## AsTe (space group Fm-3m)
PBE+D3 results
remark: doubtful
density of states N(E) averaged over approximately EF ± 0.2 eV: 0.556 states/eV per atom
average electron speed at the Fermi level: 14.56 10⁵ m/s

## CoNiAl2 (space group P21), at 6 GPa
r²SCAN results
distance from Al to its farthest first-shell neighbor: 2.841 Å
ΔV/V: -3.156 %

## ordered Ga0.5Sc0.5N (space group P4/mmm)
GGA-PBE results
atomic volume: 10.8 Å³ per atom

## L12 Pt3Pb (space group Pm-3m)
GGA-PBE results
density of states N(E) averaged over approximately EF ± 0.2 eV: 0.289 states/eV per atom
average electron speed at the Fermi level: 2.921 10⁵ m/s
Drude plasma energy ħω_p averaged over directions: 2.061 eV
product of resistivity and electron mean free path, averaged over directions: 36.25 10⁻¹⁶ Ω m²

## rutile-type iridium oxide
r²SCAN results
remark: without LO-TO splitting
highest phonon wavenumber at q = 0 (without LO–TO splitting): 755 cm^-1
experiment: highest zone-centre phonon = 752 cm⁻¹ (rutile, Raman scattering)

## Tl3Al (space group P-6m2), at 1 GPa
PET-MAD-S 1.6 (machine-learned potential) results
atomic volume: 26.5 Å³ per atom

## Ni2MnFe (space group P4/mmm)
revPBE results
density of states N(E) averaged over approximately EF ± 0.2 eV: 0.757 states/eV per atom
average electron speed at the Fermi level: 3.460 10⁵ m/s
near-EF spin polarization: -37.54 %
largest local spin magnetic moment μ_spin: 3.254 μB

## ordered HgS0.5Se0.5 (space group P-4m2)
Stillinger-Weber (force field) results
K0: 59 GPa